Computed values

When ZrCoH3 (zirconium cobalt hydride) (Cmcm, #63) is calculated with DFT-PBE, the density of states N(E) averaged over approximately E_F ± 0.2 eV is 0.378 states/eV per atom, the DOS spin polarization near E_F is 4.54 % and the max. atomic spin moment m_s is 0.617 Bohr magnetons.
We ran DFT (LDA) on Ru2SrBaO6 (Fm-3m, #225) (-1.5% biaxial (111) strain at constant perpendicular cell length) and found that its density of states N(E) averaged over approximately E_F ± 0.2 eV is 0.788 states/eV per atom, its DOS spin polarization near E_F is 6.02 % and its max. atomic spin moment m_s is 0.623 Bohr magnetons.
When Sn2CGe (Pmn2_1, #31) (at 1 GPa) is calculated with DFT (LDA), the density of states N(E) averaged over approximately E_F ± 0.2 eV is 0.069 states/eV per atom.
When rock-salt vanadium monocarbide is calculated with r2SCAN+rVV10, the density of states N(E) averaged over approximately E_F ± 0.2 eV is 0.535 states/eV per atom, the average band velocity magnitude at E_F is 4.917 10⁵ m/s, the ħω_p (directional average) is 6.339 eV and the orientationally averaged ρλ figure of merit is 6.357 10⁻¹⁶ Ω m².
When zinc-blende tantalum monocarbide is calculated with DFT-PBE, the density of states N(E) averaged over approximately E_F ± 0.2 eV is 0.355 states/eV per atom and the average band velocity magnitude at E_F is 6.993 10⁵ m/s.
Measurements on Pt (Fm-3m) find a shear modulus of 63.12 GPa (298 K, quasi-isotropic), a Young's modulus of 170 GPa (fcc), a C11 of 346 GPa (single crystal) and a C12 of 250.7 GPa (fcc, 298 K). We ran DFT-PBE on Pt (platinum) and found that its density of states N(E) averaged over approximately E_F ± 0.2 eV is 1.888 states/eV per atom, its average band velocity magnitude at E_F is 4.016 10⁵ m/s, its Hill-averaged shear modulus G_H is 54.27 GPa, its Hill Young's modulus E_H is 151.7 GPa, its elastic modulus C11 is 301.8 GPa and its elastic modulus C12 is 218.3 GPa.
Measurements on Au3Fe (alloy, Fm-3m) find an ordered moment of 3 μB (for Fe, SQUID magnetometry). When Au3Fe (C2/m) is calculated with PW91, the density of states N(E) averaged over approximately E_F ± 0.2 eV is 0.724 states/eV per atom, the average band velocity magnitude at E_F is 3.891 10⁵ m/s, the DOS spin polarization near E_F is -62.77 % and the max. atomic spin moment m_s is 3.032 Bohr magnetons.
When InAgLa2Sb4 (P-4m2, #115) (at 3 GPa) is calculated with TPSS, the density of states N(E) averaged over approximately E_F ± 0.2 eV is 0.451 states/eV per atom.